Computed values

Formula  Symmetry  Case  Functional  Remark  Result  experiment
Ba$_{2}$LaNbO$_{6}$  Fm-3m, No. 225  -  PET-OMat-S (machine-learned potential)  -  volume 16.9 A^3/atom  Ba2LaNbO6 (C2/m): volume 16.10 Å³/atom (diffraction)
Cs$_{5}$RbCl$_{6}$  P2/m, No. 10  -  PBE  -  enthalpy of formation -1.96 eV atom⁻¹  -
RuCoSi$_{2}$  P4/mmm, No. 123  pressurized to 9 GPa  LDA  -  electronic density of states near the Fermi level (within about 0.2 eV) 0.440 states/eV per atom  -
WReSeTe$_{3}$  P3m1, No. 156  -  PBE+D3(BJ)  -  enthalpy of formation -0.02 eV atom⁻¹  -
Ca2ZrHfO6  Fm-3m  -  PBEsol  doubtful  m$_{h}$* (harmonic average over directions) 1.252 mₑ  -
LuHg  Pm-3m, No. 221  in the LuAu lattice  LDA  -  electronic density of states near the Fermi level (within about 0.2 eV) 0.777 states/eV per atom; mean magnitude of the group velocity on the Fermi surface 4.673 10⁵ m/s  -
LiBO2  P21/c  -2.25% uniaxial strain along [001]  PBEsol  -  volume 9.1 A^3/atom  unstrained LiBO2 (P21/c): volume 9.26 Å³/atom (diffraction)
ordered HfGe$_{0.5}$Si$_{0.5}$O$_{4}$  I-4, No. 82  -  PBE  -  volume 10.3 A^3/atom  -
Co2Ti2SiGe  P-6m2  -  LDA  doubtful: it includes the strain energy of another functional's geometry  enthalpy of formation -0.31 eV atom⁻¹  -
Ge$_{2}$N$_{2}$O  Cmc2$_{1}$, No. 36  +0.5% (001) biaxial strain  PBE  -  distance from oxygen to the furthest atom in its first coordination sphere 1.794 Å; perpendicular strain ε$_{⊥}$ along the (001) normal -0.059 %  -
Zr$_{2}$Nb$_{3}$N$_{5}$  R-3m, No. 166  -  PBE  -  volume 11.3 A^3/atom  -
LiSrNiF$_{6}$  P-31c, No. 163  -  PBE+U  -  highest spin moment of any atom 2.340 Bohr magnetons  -
Hf2Sn3O10  Cmmm  -  HSE06  -  theoretical direct gap E$_{g}$,dir 3.884 eV  -
ordered Sc$_{0.75}$In$_{0.25}$N  P-43m, No. 215  -0.5% (111) biaxial strain  PBE  doubtful  m$_{h}$* (harmonic average over directions) 3.560 mₑ  -
ZrSi$_{2}$N$_{4}$  R3m, No. 160  +2.4% (0001) biaxial strain  PBEsol  doubtful  c-axis lattice parameter 14.63 Å; minimum first-shell distance around N 1.764 Å; perpendicular strain ε$_{⊥}$ along the (0001) normal -4.661 %  -
LuSc$_{2}$Mn$_{3}$O$_{9}$  P6$_{3}$cm, No. 185  -  r2SCAN  -  magnetic moment 0.00 μB/atom  -
WSTe  -  sheet  r2SCAN  doubtful  electron affinity (EA) 3.09 eV  -
ordered In$_{0.25}$Ga$_{0.75}$As  Amm2, No. 38  -  GFN1-xTB (tight binding)  -  lowest optical phonon frequency at Γ (imaginary shown as negative) 19.71 cm⁻¹  -
In2GaSb3  Cc  -  SevenNet-0 (machine-learned potential)  -  Hill shear modulus 12.94 GPa; VRH-averaged elastic modulus E 34.73 GPa; Voigt-Reuss-Hill Poisson ratio ν$_{VRH}$ 0.342; estimated Vickers hardness (empirical correlation) 1.953 GPa; polycrystalline P-wave velocity 3.172 km/s; aggregate shear-wave velocity V$_{S}$ 1.554 km/s  -
scandium tantalate (ScTaO$_{4}$)  Cmc2$_{1}$, No. 36  -  r2SCAN  doubtful  CBM effective mass 2.11 mₑ  -
ordered In$_{0.5}$Ga$_{0.5}$P  P3m1, No. 156  -4.5% (0001) biaxial strain  GFN1-xTB (tight binding)  without LO-TO splitting  highest Γ-point phonon frequency 395 cm⁻¹  unstrained In0.5Ga0.5P (alloy, F-43m): highest zone-centre phonon 372 cm⁻¹ (infrared transmission)
SrP2  I4/mmm  -  PBE  -  lowest optical phonon frequency at Γ (imaginary shown as negative) 134.9 cm⁻¹  -
ordered Ge$_{0.5}$Sn$_{2.5}$N$_{4}$  R-3m, No. 166  -  PET-MAD-S 1.6 (machine-learned potential)  -  volume 12.6 A^3/atom  -
Ba$_{3}$Ti$_{2}$O$_{7}$  Fmm2, No. 42  -  r2SCAN  -  enthalpy of formation -3.37 eV atom⁻¹  -
4H-silicon  P6$_{3}$/mmc, No. 194  +1% (11-20) biaxial strain  PBE  -  CBM effective mass 0.32 mₑ  unstrained Si (Fd-3m): electron mass 0.191 mₑ (the transverse mass)
ordered MoS$_{1.5}$Te$_{0.5}$  Ima2, No. 46  in the Sn$_{2}$S$_{3}$Te lattice  PBE  -  mean nearest-neighbor separation 2.450 Å; mean bond length between the Mo site and its 6 nearest neighbours 2.609 Å  -
C15 ScAl2  Fd-3m  -  PBE  -  lowest optical phonon frequency at Γ (imaginary shown as negative) 158.7 cm⁻¹  -
Pd5Al3  Pbam  +3% biaxial strain in the (010) plane  LDA  -  electronic density of states near the Fermi level (within about 0.4 eV) 0.355 states/eV per atom  -
GaHg  P2$_{1}$3, No. 198  -  PBE  -  electronic density of states near the Fermi level (within about 0.2 eV) 0.448 states/eV per atom  -
RuPtInSb  Cm, No. 8  +2.4% (001) biaxial strain, out-of-plane dimension fixed  SevenNet-l3i5 (machine-learned potential)  -  energy relative to the unstrained structure 17.79 meV atom⁻¹; mean biaxial stress (tension positive) 5.691 GPa  -
TiIn  P4/mmm, No. 123  -  PBEsol  without LO-TO splitting  highest Γ-point phonon frequency 240 cm⁻¹  -
CaOsS$_{3}$  I4/mcm, No. 140  -  PBEsol  -  electronic density of states near the Fermi level (within about 0.2 eV) 0.483 states/eV per atom  -